Computed values

monoclinic barium phosphide BaP3 in P21/c by PBEsol → volume 24.2 Å³ per atom
cubic copper oxide Cu2O in Pn-3m, at 4 GPa by LDA → volume 11.8 Å³ per atom [expt.: Cu2O (Pn-3m) at ambient pressure: volume = 12.96 Å³/atom (diffraction)]
cubic Ni4N, -2.4% biaxial strain in the (001) plane by HSE06 (remark: doubtful: the cells may be in different spin or electronic states, so their differences needn't come from the stated change) → volume 10.1 Å³ per atom
Rb2Li2SnO4 in C2/m by PBEsol → volume 13.5 Å³ per atom
tetragonal ordered Cd0.25Hg0.5Zn0.25Te in P-4m2, -2% biaxial strain in the (110) plane by PBEsol+D3 → volume 31.1 Å³ per atom
rhombohedral InKC2O6 in R-3, +0.8% biaxial strain in the (0001) plane by TM → volume 13.2 Å³ per atom
hexagonal intermetallic ZrCuSn in P63mc by r2SCAN-L → volume 19.0 Å³ per atom
tetragonal ordered AgIn0.5Al0.5Te2 in I-4 by PET-OMat-S+D3(BJ) (machine-learned potential) → volume 31.7 Å³ per atom
triclinic LiSe5S3 in P1 by rVV10 → volume 24.4 Å³ per atom
hexagonal lithium oxide LiO in P-6m2 by MACE-MPA-0 (machine-learned potential) → volume 8.9 Å³ per atom [expt.: LiO (P63/mmc): volume = 8.47 Å³/atom (diffraction)]
rhombohedral ZrSiC2 in R3m by WC → volume 13.3 Å³ per atom
Ca2P2O7 in C2/m by MACE-MPA-0+D3(BJ) (machine-learned potential) → volume 13.1 Å³ per atom [expt.: Ca2P2O7 (P41): volume = 12.27 Å³/atom (diffraction)]
monoclinic barium cadmium gallium oxide Ba2CdGa2O6 in C2/m by MACE-MPA-0 (machine-learned potential) → volume 16.9 Å³ per atom
tetragonal intermetallic NbPt4 in I4/m by HSE06 → volume 15.4 Å³ per atom
monoclinic intermetallic ZrTa5 in P2/m by r²SCAN → volume 18.8 Å³ per atom
trigonal intermetallic BaLaZn2In2 in P-3m1 by HSE06 → volume 29.0 Å³ per atom